Computed values

Calculations on Ag2MoI4O14 (C2/c) with B3LYP yield an a of 13.013 Å, a lattice constant b of 5.936 Å, a cell length c of 18.177 Å and a β angle of 98.02 °.
Calculations on Th$_2$S$_3$ (thorium sesquisulfide) (Pnma, no. 62) with rVV10 yield an a of 10.974 Å, a lattice constant b of 3.963 Å and a cell length c of 11.076 Å. In experiments on it, a = 10.99, b = 3.96, c = 10.85 Å (diffraction, on the paper's own axes).
Calculations on InBr (indium(I) bromide) (Cmcm, no. 63) with optB88-vdW yield an a of 4.525 Å, a lattice constant b of 12.437 Å and a cell length c of 4.661 Å. Experiment gives it a = 4.46, b = 12.39, c = 4.73 Å (diffraction, on the paper's own axes).
Calculations on CaWO$_4$ (calcium tungsten oxide) (I4$_1$/a, no. 88) with revPBE+D3 yield an a of 5.264 Å and a cell length c of 11.445 Å. In the lab, CaWO4 (I41/a) shows a = 5.24, c = 11.35 Å (scheelite, powder, XRD).
Calculations on CuSiO$_3$·H$_2$O (R$\bar{3}$, no. 148) with BEEF-vdW yield an a of 14.822 Å and a cell length c of 7.913 Å. Experimentally, it has a = 14.698, c = 7.192 Å (diffraction).
With BLYP, we obtain for Cs$_3$Bi$_2$I$_6$Cl$_3$ (P$\bar{3}$m1, no. 164) (remark: it relaxed far from the starting structure) an a of 8.659 Å and a cell length c of 13.500 Å. As measured, it has a = 8.244, c = 10.034 Å (trigonal layered <111> halide perovskite, 300 K, synchrotron powder XRD refinement).
With BLYP, we obtain for Th3P4-type Nd$_3$Te$_4$ an a of 9.788 Å. In experiments on Nd3Te4 (I-43d), a = 9.43 Å (Th3P4 type).
Calculations on PtSe2 (P-3m1) with BEEF-vdW yield an a of 3.771 Å and a cell length c of 5.994 Å. Experiment gives PtSe2 (P-3m1) a = 3.728, c = 5.081 Å (Cd(OH)2 type, 293 K, X-ray powder diffraction).